Calculated properties

| formula | symmetry | system | theory | remark | result | expt. |
|---|---|---|---|---|---|---|
| Zn₃S₂Se | I4̄m2, no. 119 | - | PBEsol | - | elastic constant C33 99.87 GPa; elastic constant C44 44.55 GPa; Poisson's ratio (Hill average) 0.313; longitudinal speed of sound in a polycrystal 5.051 km/s; transverse speed of sound in a polycrystal 2.637 km/s; elastic Debye temperature 322.6 K | - |
| ordered In₀.₇₅Ga₀.₂₅Se | P3m1, no. 156 | +1.5% uniaxial strain along [1-100], other dimensions held | PBE+D3(BJ) | doubtful: the gap is so narrow that the bands may be inverted | hole mass (harmonic mean over directions) 0.091 m_e | - |
| rock salt TiN | Fm3̄m, no. 225 | - | PBE | - | formation energy -1.74 eV per atom | formation enthalpy -336.6 kJ/mol (face-centred cubic, 298 K) |
| Ca₂HfMnBi₄ | P4̄m2, no. 115 | - | PBEsol | - | volume 26.9 Å³ per atom | - |
| Co | Im3̄m, no. 229 | - | PBE | - | density of states within about 0.2 eV of the Fermi level 1.490 states/eV per atom; mean Fermi velocity 3.249 10⁵ m/s; spin polarisation near the Fermi level -80.08 %; largest spin moment on one atom 1.829 μB | Co (Im-3m): ordered moment 1.7 μB (film, for Co) |
| Cd2SSe | P3m1 | - | PBEsol | - | mean electron effective mass 0.08 electron masses | - |
| Pb₂BiTaO₆ | Amm2, no. 38 | +1.6% biaxial strain in the (001) plane | PBE | - | longest distance from Ta to its first shell of neighbours 1.944 Å; strain normal to the (001) plane -3.118 % | - |
| orthorhombic MgSiN₂ | - | - | LDA | - | hole mass (harmonic mean over directions) 1.321 m_e | - |
| ZnSiN₂ | P3m1, no. 156 | - | WC | - | theoretical band gap 0.73 eV | - |
| SrZn₂As₂ | P3̄m1, no. 164 | - | r²SCAN+D3(BJ) | - | formation energy -0.82 eV per atom | - |
| SnPtS4 | - | sheet, +1% biaxial strain in its plane | PBE | - | electron affinity 4.88 eV | - |
| SnMoSe4 | P3m1 | at 4 GPa | rev-vdW-DF2 | - | volume 21.5 Å³ per atom | - |
| TiSiC₂ | P3m1, no. 156 | +3% biaxial strain in the (0001) plane | PBEsol | - | hole mass (harmonic mean over directions) 4.914 m_e; energy relative to the unstrained cell 23.03 meV/atom; mean in-plane stress, positive in tension 10.28 GPa | - |
| Co₂RhNiP₂ | P6̄2m, no. 189 | -1% uniaxial strain along [0001] | PBE | - | net magnetic moment 0.12 μB per atom | - |
| Ti₂CrN₃ | Immm, no. 71 | - | PBEsol | - | density of states within about 0.2 eV of the Fermi level 0.370 states/eV per atom; spin polarisation near the Fermi level -19.13 %; largest spin moment on one atom 1.965 μB | - |
| yuanjiangite (AuSn) | - | - | vdW-DF | doubtful: it includes the strain energy of another functional's geometry | formation energy 0.04 eV per atom | formation enthalpy -0.158 eV/atom (hexagonal, 298 K) |
| NaCrN₂ | I4̄2d, no. 122 | +1.6% biaxial strain in the (001) plane, other dimensions held | PBE | - | mean distance to the nearest neighbour 1.977 Å; shortest distance from Cr to its first shell of neighbours 1.782 Å; longest distance from Cr to its first shell of neighbours 1.782 Å | - |
| Sr₂TiPbO₆ | I4/m, no. 87 | - | PBE | doubtful | hole mass (harmonic mean over directions) 2.342 m_e | - |
| HfSSe | P3m1, no. 156 | - | PBE+D3(BJ) | without LO-TO splitting | highest zone-center phonon frequency 304 cm⁻¹ | - |
| Pd2Pt2GeSi3 | Pm | on the lattice of Ni2Pt2GeSi3 | PBE | - | mean distance to the nearest neighbour 2.411 Å; mean distance from the Pd site to its 10 nearest neighbours 2.626 Å | - |
| Cs₂AgYCl₆ | Fm3̄m, no. 225 | +1% biaxial strain in the (001) plane | HSE06@PBE | - | theoretical smallest direct gap 5.897 eV | - |
| ordered Ba₀.₅Sr₀.₅WO₄ | I4̄, no. 82 | - | HSE06 | - | theoretical band gap 5.91 eV | - |
| EuGeSb₂ | P3m1, no. 156 | - | PBEsol | doubtful | density of states within about 0.2 eV of the Fermi level 0.949 states/eV per atom; spin polarisation near the Fermi level 26.32 % | - |
| Si₃GeSn₂ | I4̄m2, no. 119 | +6.75% shear strain between [001] and [110] | PBEsol | - | energy relative to the unstrained cell 18.42 meV/atom; shear stress 3.472 GPa | - |